Computed values

compound, space group, case, method, remark, result, measured
PbZnSeTe, #160, -, HSE06@PBE, -, computed band gap 1.1 eV, -
germanium monosulfide (GeS), -, "isolated sheet, +1.5% uniaxial strain along a shortest lattice vector, other dimensions held", PBE, -, valence band maximum below the vacuum level 5.1 eV, -
ordered In0.5Al0.5P, #115, on the lattice of InGaP2, PBEsol+D3(BJ), -, "computed direct gap Eg,dir 1.696 eV", "In0.5Al0.5P (alloy, F-43m): smallest direct gap 2.69 eV (film, 5 K)"
ordered MgS0.5Se0.375Te0.125, #156, +2.25% biaxial strain in the (0001) plane, PET-OMat-S+D3(BJ) (machine-learned potential), -, E_strained − E_unstrained 6.616 meV atom⁻¹; mean in-plane stress (negative in compression) 1.846 GPa, -
rutile-type silica, -, -, PET-OMat-S (machine-learned potential), -, volume 8 Å3/atom, volume 7.77 Å³/atom (diffraction)
Tl2LiScF6, Fm-3m, at 6 GPa, PBE, -, arithmetic mean of the Voigt and Reuss shear moduli 25.56 GPa; Young's modulus (Voigt–Reuss–Hill average) 68.63 GPa; C11 94.04 GPa; C12 61.91 GPa; C44 34.90 GPa, -
iron vanadium oxide (Fe4V2O9), #14, -, r2SCAN, -, magnetization M 0.0 μ_B/atom, -
Cu2MnGeS4, Pmn21, +4.5% shear strain between [001] and [100], TASK, doubtful, effective mass of electrons 1.30 mₑ, -